DFT results

Q: What does GGA-PBE give for Ge2SnSiO8 [P1] (remark: doubtful: it includes the strain energy of another functional's geometry)?
A: The E_form is -1.69 eV per atom.

Task: estimate the HSE06@PBE result for ZnGeN2 [P21/c].
Answer: calculated bandgap 3.02 eV
In experiments on ZnGeN2 (Pna21), the band gap is 3.2 eV.

Task: estimate the GGA-PBE result for the (100) surface of epsilon-Cu3Sn [Pmmn] (4.3 Å thick film).
Answer: WF 4.49 eV

Task: estimate the PBE+D3(BJ) result for a neutral S vacancy (site 3 of 3) in Mo4Se4TeS3 [Cm] (24-atom cell).
Answer: calculated HOMO-LUMO gap 0.000 eV

Q: What does GFN1-xTB (tight binding) give for rock-salt carborundum?
A: The bulk modulus is 239 GPa.
As measured, SiC (zinc blende (3C, beta), F-43m) has a bulk modulus of 225 GPa (quoted earlier experiment).

Task: estimate the r²SCAN result for the (10-11) surface of GST-124 [R-3m] (11.0 Å thick film).
Answer: WF 4.42 eV

Task: estimate the DFT-LDA result for the (110) surface of β-Sn [I41/amd] (10.3 Å film) (remark: doubtful).
Answer: electronic DOS in a window of about ±0.2 eV centered on the Fermi energy 0.621 states/eV per atom

Q: What does AM05 give for the (010) surface of GaAl2As2P [Cm] (10.0 Å film)?
A: The electron affinity is 4.40 eV.

Q: What does PET-OMAD-S (machine-learned potential) give for Mg2Zn2STe3 [Cm]?
A: The volume is 27.8 Å³ per atom.

Task: estimate the r²SCAN result for HfTiV2O8 [Immm].
Answer: electronic DOS in a window of about ±0.4 eV centered on the Fermi energy 0.252 states/eV per atom, DOS spin polarization near EF 99.05 % and largest on-site spin moment 1.020 μ_B

Task: estimate the r²SCAN result for Hf3VO8 [C222] (remark: doubtful: it includes the strain energy of another functional's geometry).
Answer: E_form -3.51 eV per atom

Q: What does MACE-MPA-0 (machine-learned potential) give for TiZrSnSiO8 [P-1]?
A: The volume is 11.1 Å³ per atom.

Q: What does PW91 give for a neutral vacant titanium site (Va_Ti) in BeTiB [P-6m2] (relative to the pure elements, supercell of 24 atoms) (remark: doubtful: it includes the strain energy of another functional's geometry)?
A: The defect formation enthalpy ΔHf is 5.49 eV.

Task: estimate the r²SCAN result for Zr2Ti2C3N [R3m].
Answer: E_form -1.26 eV per atom

Q: What does GGA-PBE give for a lead dopant on a barium site (Pb_Ba) in BaSrIn2O5 [Cc] (1 in every 4 substituted)?
A: The cell parameter a is 17.29 Å, the cell length b is 6.180 Å, the c is 5.978 Å, the average nearest-neighbor distance at the 8-coordinate dopant site is 2.803 Å and the relative change in mean atomic volume is -0.436 %.

Task: estimate the r2SCAN+D4 result for the (0001) surface of beta-trisilicon tetranitride (4.4 Å thick film).
Answer: calculated smallest valence-to-conduction band gap at the same k-point 1.811 eV
In the lab, bulk Si3N4 (c (cubic), Fd-3m) shows a band gap of 4.8 eV.

Task: estimate the HSE06@PBE result for the (010) surface of BaSeS [Cc] (9.8 Å thick film).
Answer: electron affinity 2.79 eV

Task: estimate the r²SCAN result for a phosphorus dopant on a silicon site (P_Si) (site 6 of 8) in GeSi4 [Cm] (1 in every 24 substituted).
Answer: substitution energy 0.39 eV

Q: What does PET-OMat-S (machine-learned potential) give for RuPtGeSi [P21]?
A: The volume is 14.4 Å³ per atom.

Task: estimate the PET-OMAD-S (machine-learned potential) result for the (11-20) surface of PbSnSSe [P3m1] (8.2 Å film).
Answer: surface energy 0.31 J m-2

Q: What does GGA-PBE give for Ag4TiS4 [I-42m]?
A: The mh* (harmonic average over directions) is 1.280 m_0.

Q: What does GGA-PBE give for the (001) surface of cadmium hafnate [C2/m] (14.1 Å thick film)?
A: The electron affinity is 3.60 eV.

Task: estimate the MACE-MPA-0 (machine-learned potential) result for TiNbN2 [P-6m2].
Answer: C44 72.87 GPa

Q: What does GGA-PBEsol give for a neutral Zr vacancy (14-fold site) in Zr2TiPtSi4 [Pm] (32-atom cell) (remark: doubtful: the average over energy may be far from the value at the Fermi level itself, and can even change the other way)?
A: The electronic DOS in a window of about ±0.4 eV centered on the Fermi energy is 0.519 states/eV per atom.

Q: What does HSE give for CdCl2-type cobalt dichloride [R-3m] (remark: doubtful: the differences between the cells may be largely numerical noise or rounding)?
A: The calculated bandgap is 3.95 eV.
In experiments on it, the optical gap is 3.35 eV (single crystal, charge-transfer absorption edge).

Task: estimate the r²SCAN result for the (110) surface of zinc-blende GaP [F-43m] (3.8 Å film).
Answer: E_vac − E_VBM 5.85 eV
In the lab, the (110) surface of GaP (F-43m) shows an ionisation energy of 6.01 eV ((110) face).

Task: estimate the DFT-LDA result for a freestanding sheet of ZrTiSe2Te2 [Pm] (1-layer-thick film) (remark: doubtful: it includes the strain energy of another functional's geometry).
Answer: E_form -0.98 eV per atom

Task: estimate the BLYP result for a film with its surfaces parallel to the (110) planes of PdSn4 (roughly 8 angstroms thick) (remark: doubtful).
Answer: electronic DOS in a window of about ±0.2 eV centered on the Fermi energy 0.470 states/eV per atom

Q: What does GGA-PBEsol give for SnSiO4 [P21]?
A: The average distance from Sn to its 5 nearest neighbors is 2.047 Å.

Q: What does GGA-PBE give for the (11-20) surface of Ga2Al3As4Sb [R3m] (6.2 Å thick film)?
A: The calculated bandgap is 0.26 eV.

Q: What does MACE-MPA-0+D3(BJ) (machine-learned potential) give for the (010) surface of demicheleite-(I) (bismuth thioiodide) (8.3 Å thick film)?
A: The surface energy is 0.45 J m-2.

Q: What does DFT-LDA give for the (0001) surface of trigonal tellurium [P3121] (5.9 Å thick film)?
A: The E_vac − E_VBM is 5.72 eV.
As measured, Te (P3121) has an ionisation energy of 4.9 eV (sum of gap and electron affinity).